Simulation summary

formula	space group	case	theory	remark	result	measured
KRbAu2O4	#38	-	PBEsol	-	calculated density 5.902 g/cm3; average nearest-neighbor distance ⟨dNN⟩ 2.183 Å; cell parameter a 6.019 Å; lattice parameter b 4.543 Å; unit cell dimension c 11.99 Å; average K-site bond length (6 nearest neighbors) 2.853 Å	-
Ba2FeSnO6	#225	-	PBEsol	-	calculated density 6.900 g/cm3; average nearest-neighbor distance ⟨dNN⟩ 2.143 Å; cell parameter a 8.066 Å; shortest Sn nearest-neighbor distance 2.084 Å	-
K2CoPtF6	P4/mmm	-	PBEsol	-	calculated density 5.050 g/cm3; average nearest-neighbor distance ⟨dNN⟩ 2.194 Å	-
HfZrSi2O8	#119	-	PBE	-	calculated density 5.644 g/cm3; average nearest-neighbor distance ⟨dNN⟩ 1.723 Å; cell parameter a 6.661 Å; unit cell dimension c 6.019 Å; average Zr-site bond length (8 nearest neighbors) 2.216 Å	-
ErCuNiSi2	I-4m2	-	PBE	-	calculated density 7.456 g/cm3; average nearest-neighbor distance ⟨dNN⟩ 2.488 Å; cell parameter a 3.975 Å; unit cell dimension c 9.745 Å; average Cu-site bond length (4 nearest neighbors) 2.347 Å	-
BaSrFeBiO6	#216	+1% strain applied along the [110] axis	PBEsol	not the ground state	calculated density 7.087 g/cm3; average nearest-neighbor distance ⟨dNN⟩ 2.079 Å; min. Sr–1NN distance 2.720 Å; longest Sr–neighbour distance in the first coordination sphere 3.092 Å; mean transverse normal strain -0.319 %	-
Hg2Sn2STe3	#47	-	PBEsol	-	calculated density 8.056 g/cm3; average nearest-neighbor distance ⟨dNN⟩ 2.918 Å; cell parameter a 4.194 Å; lattice parameter b 6.140 Å; unit cell dimension c 8.433 Å; average Hg-site bond length (6 nearest neighbors) 3.006 Å	-
Ti3VO8	#186	-	PBEsol	-	calculated density 4.090 g/cm3; average nearest-neighbor distance ⟨dNN⟩ 1.923 Å; cell parameter a 5.871 Å; unit cell dimension c 8.772 Å; shortest V nearest-neighbor distance 1.900 Å	-
CaVCrO4	#74	-	PBEsol	-	calculated density 4.245 g/cm3; average nearest-neighbor distance ⟨dNN⟩ 2.028 Å; cell parameter a 6.015 Å; lattice parameter b 6.145 Å; unit cell dimension c 8.764 Å; average Ca-site bond length (4 nearest neighbors) 2.156 Å	-
ZrGe2SiO8	Pmmm	-	PBE	-	calculated density 5.270 g/cm3; average nearest-neighbor distance ⟨dNN⟩ 1.896 Å; cell parameter a 2.937 Å; lattice parameter b 6.486 Å; unit cell dimension c 6.492 Å; average Zr-site bond length (6 nearest neighbors) 2.034 Å	-
AgScO2	#194	-	PBEsol	-	calculated density 5.651 g/cm3; average nearest-neighbor distance ⟨dNN⟩ 2.064 Å; cell parameter a 3.196 Å; unit cell dimension c 12.28 Å; average Sc-site bond length (6 nearest neighbors) 2.108 Å	-
silicon carbide (SiC)	#194	-	rev-vdW-DF2	-	calculated density 3.933 g/cm3; average nearest-neighbor distance ⟨dNN⟩ 2.038 Å; cell parameter a 2.868 Å; unit cell dimension c 4.753 Å; shortest Si nearest-neighbor distance 2.038 Å	SiC (hexagonal, P63mc): density = 3.2 g/cm³ (300 K)
W3VSe6Te2	#25	-	PBE+D3(BJ)	-	calculated density 8.905 g/cm3; average nearest-neighbor distance ⟨dNN⟩ 2.545 Å; cell parameter a 3.340 Å; lattice parameter b 12.85 Å; unit cell dimension c 5.785 Å; average V-site bond length (6 nearest neighbors) 2.494 Å	-
Co6HfSiGe5	#183	-	PBEsol	-	calculated density 9.412 g/cm3; average nearest-neighbor distance ⟨dNN⟩ 2.413 Å; cell parameter a 4.952 Å; unit cell dimension c 7.672 Å; average Hf-site bond length (20 nearest neighbors) 2.998 Å	-
LiLaVAs2	#47	AFM, alternating (010) planes	PBEsol	-	calculated density 6.025 g/cm3; average nearest-neighbor distance ⟨dNN⟩ 2.666 Å	-
CoPdSi4	#141	-	PBEsol	-	calculated density 5.493 g/cm3; average nearest-neighbor distance ⟨dNN⟩ 2.341 Å; cell parameter a 5.612 Å; unit cell dimension c 10.66 Å; average Pd-site bond length (8 nearest neighbors) 2.470 Å	-
Ti2RuCu	#11	-	LDA	-	calculated density 7.794 g/cm3; average nearest-neighbor distance ⟨dNN⟩ 2.467 Å; cell parameter a 6.109 Å; lattice parameter b 3.044 Å; unit cell dimension c 6.677 Å; ∠(a, c) of the conventional cell 116.7 degrees	-
cubic zirconium oxysulfide	-	+2.25% biaxial strain parallel to (001)	PBEsol	-	calculated density 4.942 g/cm3; average nearest-neighbor distance ⟨dNN⟩ 2.246 Å; min. O–1NN distance 2.079 Å; longest O–neighbour distance in the first coordination sphere 2.102 Å; εzz (z normal to the (001) plane) -2.276 %	unstrained ZrOS (cubic, P213): density = 4.87 g/cm³
ZrSnSe4	P-4m2	-	PBE	-	calculated density 5.654 g/cm3; average nearest-neighbor distance ⟨dNN⟩ 2.682 Å; cell parameter a 4.632 Å; unit cell dimension c 7.198 Å; average Se-site bond length (2 nearest neighbors) 2.682 Å	-
fluorite-type scandium dihydride	#225	+1% biaxial strain parallel to (001)	r2SCAN	-	calculated density 2.835 g/cm3; average nearest-neighbor distance ⟨dNN⟩ 2.075 Å; min. H–1NN distance 2.075 Å; longest H–neighbour distance in the first coordination sphere 2.075 Å; εzz (z normal to the (001) plane) -0.662 %	unstrained ScH2 (CaF2 type, Fm-3m): density = 2.851 g/cm³ (298 K)
ordered Nb0.5Ta0.5W	#99	-	PBEsol	-	calculated density 16.13 g/cm3; average nearest-neighbor distance ⟨dNN⟩ 2.759 Å; cell parameter a 3.194 Å; unit cell dimension c 6.473 Å; average Ta-site bond length (8 nearest neighbors) 2.800 Å	-
silver plumbite (Ag2PbO2)	#15	-	PBE	-	calculated density 8.094 g/cm3; average nearest-neighbor distance ⟨dNN⟩ 2.140 Å; cell parameter a 8.798 Å; lattice parameter b 9.129 Å; unit cell dimension c 6.238 Å; ∠(a, c) of the conventional cell 131.8 degrees	b = 8.704 Å (crystal structure refinement, on the paper's own axes)
KCaSnNbO6	F-43m	-	PBEsol	-	calculated density 4.994 g/cm3; average nearest-neighbor distance ⟨dNN⟩ 2.146 Å; cell parameter a 8.013 Å; average Sn-site bond length (6 nearest neighbors) 2.041 Å	-
magnesium metatitanate (MgTiO3)	#140	-	LDA	-	calculated density 3.968 g/cm3; average nearest-neighbor distance ⟨dNN⟩ 1.965 Å; cell parameter a 5.198 Å; unit cell dimension c 7.445 Å; average Mg-site bond length (12 nearest neighbors) 2.635 Å	MgTiO3 (hexagonal, R-3): density = 3.85 g/cm³ (298 K)
Sn8C7Ge	P3m1	-	rev-vdW-DF2	-	calculated density 6.540 g/cm3; average nearest-neighbor distance ⟨dNN⟩ 2.227 Å; cell parameter a 3.633 Å; unit cell dimension c 24.58 Å; average first-shell bond length around the Sn site 2.213 Å	-
PbCaTi2O6	#25	-	PBEsol	-	calculated density 5.772 g/cm3; average nearest-neighbor distance ⟨dNN⟩ 1.964 Å; cell parameter a 3.758 Å; lattice parameter b 7.595 Å; average Pb-site bond length (12 nearest neighbors) 2.894 Å	-
ordered AlP0.8As0.2	#160	-	PBE	-	calculated density 2.593 g/cm3; average nearest-neighbor distance ⟨dNN⟩ 2.391 Å; cell parameter a 3.924 Å; unit cell dimension c 48.07 Å; average Al-site bond length (4 nearest neighbors) 2.404 Å	-
ordered Zn0.5Cd0.5Te	#115	-	PBEsol	-	calculated density 5.854 g/cm3; average nearest-neighbor distance ⟨dNN⟩ 2.678 Å; cell parameter a 4.415 Å; unit cell dimension c 6.302 Å; average Cd-site bond length (4 nearest neighbors) 2.785 Å	-
PbClI	#216	-	PBEsol	-	calculated density 6.068 g/cm3; average nearest-neighbor distance ⟨dNN⟩ 3.203 Å; cell parameter a 7.396 Å; average Pb-site bond length (8 nearest neighbors) 3.203 Å	-
NiCu5	#166	-	PBE	-	calculated density 7.351 g/cm3; average nearest-neighbor distance ⟨dNN⟩ 2.383 Å; cell parameter a 3.935 Å; unit cell dimension c 19.03 Å; average Ni-site bond length (8 nearest neighbors) 2.386 Å	-
Pt2GaAl2	#156	-	PBEsol	-	calculated density 10.71 g/cm3; average nearest-neighbor distance ⟨dNN⟩ 2.517 Å; cell parameter a 4.210 Å; unit cell dimension c 5.192 Å; average Pt-site bond length (11 nearest neighbors) 2.697 Å	-
AgCuPt	P3m1	-	PBEsol	-	calculated density 14.12 g/cm3; average nearest-neighbor distance ⟨dNN⟩ 2.636 Å; cell parameter a 2.740 Å; unit cell dimension c 6.628 Å; average Pt-site bond length (12 nearest neighbors) 2.742 Å	-